Simulation summary

Experiment gives Ti (P63/mmc) a volume of 17.66 Å³/atom (diffraction).
Q: What does MEAM (force field) give for ω-Ti?
A: The average volume per atom is 18 Å³ per atom.

Task: estimate the PET-OMat-S (machine-learned potential) result for tetragonal Zr2W3N5 (zirconium tungsten nitride) [I4/mmm].
Answer: average volume per atom 11 Å³ per atom

Q: What does PBE+U give for orthorhombic RbVReO6 (rubidium vanadium rhenium oxide) [Ima2]?
A: The average volume per atom is 16 Å³ per atom.

Task: estimate the DFT (PBE) result for Ti3WNi2Al6 [P2/m].
Answer: average volume per atom 15 Å³ per atom

Task: estimate the PBE+D3(BJ) result for trigonal ordered Hf0.5Zr0.5S2 [P-3m1].
Answer: average volume per atom 22 Å³ per atom

Q: What does PET-OMAD-S (machine-learned potential) give for trigonal InGaPSb [P3m1] (+0.8% (0001) biaxial strain)?
A: The average volume per atom is 27 Å³ per atom.

As measured, YTaO4 (P2/c) has a volume of 12.22 Å³/atom (diffraction).
Q: What does MACE-MPA-0 (machine-learned potential) give for tetragonal YTaO4 (yttrium tantalum oxide) [P-4m2]?
A: The average volume per atom is 12 Å³ per atom.

Task: estimate the PET-OMat-S+D3(BJ) (machine-learned potential) result for WMoS3Te [P3m1] (-3% biaxial strain in the (0001) plane).
Answer: average volume per atom 18 Å³ per atom